DFT results

At the PBEsol level, the (100) surface of Co3Pd in Imm2 (7.7 Å film) shows a ⟨d_NN⟩ of 2.383 Å, a vertical distance between the film's topmost and bottommost nuclei of 6.817 Å and a shortest nearest-neighbor distance of 2.314 Å.
At the HSE06@PBE level, the SnCO4(100) surface in I-4 (7.3 Å slab) shows an electron affinity (EA) of 5.22 eV.
According to LDA, the In2CuIrSn2(11-20) surface in R-3m (9.0 Å slab) has a ⟨d_NN⟩ of 2.658 Å, a vertical distance between the film's topmost and bottommost nuclei of 6.877 Å and a shortest nearest-neighbor distance of 2.636 Å.
At the PET-OMat-S (machine-learned potential) level, Ca2Ag7 in Cmcm shows a V/N of 21.0 Å^3/atom.
According to PET-OMAD-S+D3(BJ) (machine-learned potential), ReSTe in F-43m has an E_form of -0.46 eV atom⁻¹.
At the PBEsol level, the neutral O vacancy (next to 1 H) in KH2PO3S in Cm (32-atom supercell) shows a calculated max. energy gap near E_F of 4.618 eV and a calculated energy of the lowest unoccupied state relative to the highest occupied state of 4.618 eV.
At the HSE06@PBE level, a 2D slab of Hf2ZrS2Se4 in Cm (2 layers thick) shows an electron affinity (EA) of 4.73 eV.
According to PBE, the neutral Se vacancy (next to 1 Fe and 3 Ir) in FeCuIr4Se8 in F-43m (28-site supercell, all Δμ = 0 relative to the elemental phases) (remark: not the ground state) has a defect formation energy of 3.09 eV.
At the rev-vdW-DF2 level, substitutional Cl on the Se site (site 4 of 4) in TaWSe4 in P-3m1 (substitution level 1/24) shows a substitutional energy of -0.97 eV.
According to PBEsol, a (110) film of CoPt (about 11 Å thick, with Al for the outermost Pt) has a magnetization M of 0.84 μ_B/atom.
According to PBE, the Ag2CuAl(11-20) surface in P3m1 (5.7 Å slab) (remark: doubtful: it includes the strain energy of another functional's geometry) has a surface energy σ of 1.05 J/m^2.
According to CHGNet 0.3.0 (machine-learned potential), the FeCo3(11-20) surface in P-6m2 (7.4 Å slab) has a surface energy σ of 1.68 J/m^2.
According to PBEsol, I substituting for Te (site 3 of 6) in a sheet of BiSb3Te6 (1 in 18) (remark: doubtful) has a WF of 4.37 eV.
According to PBEsol, Sr2PdO3 in Immm has a lattice parameter along the a axis of 3.507 Å, a unit-cell parameter b of 3.983 Å and a c-axis lattice parameter of 12.70 Å. In experiments on Sr2PdO3 (Immm), a = 3.531 Å (295 K, powder X-ray diffraction, on the paper's own axes).
At the PBE level, substitutional F on the C site (site 1 of 2) in ditungsten carbide in P-31m (substitution level 1/9) shows a DOS near E_F (about ±0.4 eV) of 0.595 states/eV per atom.
According to PBE, Mn3Ge in P63/mmc has a V/N of 12.0 Å^3/atom.
At the optB88-vdW level, GaScAl2N4 in Pm (remark: doubtful: it includes the strain energy of another functional's geometry) shows an E_form of -1.41 eV atom⁻¹.
At the PBE level, the GaNbC2(10-10) surface in P63mc (14.9 Å slab) shows an ionization potential of 3.47 eV.
According to HSE06@PBE, In4Al2Se3S3 in Cm has a calculated band gap of 1.89 eV.
At the PBEsol level, Al2InB3SbAs5 in Cm (remark: doubtful: the gap is so narrow that the bands may be inverted) shows a direction-averaged hole mass m_h (harmonic mean) of 0.188 m₀.
At the PBEsol+D3(BJ) level, LaCd4 in Fmmm shows a calculated band gap of 0.00 eV.
According to revTPSS, the neutral P vacancy in pyrite-type platinum diphosphide (in the platinum-rich limit, using a cell of 24 atoms) (remark: doubtful: it includes the strain energy of another functional's geometry) has a defect formation energy of 2.72 eV.
At the PBEsol level, the WMoSi4(100) surface in C2/m (11.7 Å slab) shows a surface energy σ of 2.73 J/m^2.
According to PBEsol, the InGaAs2(11-20) surface in P3m1 (4.1 Å slab) has an electron affinity (EA) of 3.75 eV.
At the PBEsol level, the Al3InP2Sb2(010) surface in Cm (10.6 Å slab) (remark: doubtful: it includes the strain energy of another functional's geometry) shows a surface energy σ of 0.69 J/m^2.
According to PBE, the NbSiAs(100) surface in P4/nmm (10.4 Å slab) has a calculated band gap of 0.00 eV. In experiments on bulk NbSiAs (P4/nmm), the band gap is 0 eV (a metal, no gap).
According to PBEsol, the bcc thallium(111) surface (9.2 Å slab) (remark: doubtful: it includes the strain energy of another functional's geometry) has a surface energy σ of 0.33 J/m^2. Measurements on Tl (phase not stated) find a mean surface energy of 0.56 J/m² (553 K).
According to r²SCAN, TlSrI3 in Cmcm has an E_form of -1.62 eV atom⁻¹.
According to PBEsol, substitutional N on the O site (site 1 of 2) in HfZrSi2O8 in I-4 (substitution level 1/16) (remark: doubtful) has a maximum spin magnetic moment on a single atom of 0.500 μB.
According to LDA, the PdZn(11-20) surface in R-3m (4.2 Å slab) has a DOS near E_F (about ±0.2 eV) of 0.414 states/eV per atom.
According to optB88-vdW, substitutional Bi on the Hg site (site 1 of 2) in CdHg4Te5 in F222 (substitution level 1/12) (remark: doubtful: it includes the strain energy of another functional's geometry) has a substitutional energy of 0.80 eV.
According to PBE, the (110) surface of Co2Cu in I4/mmm (7.2 Å film) has a magnetization M of 1.14 μ_B/atom.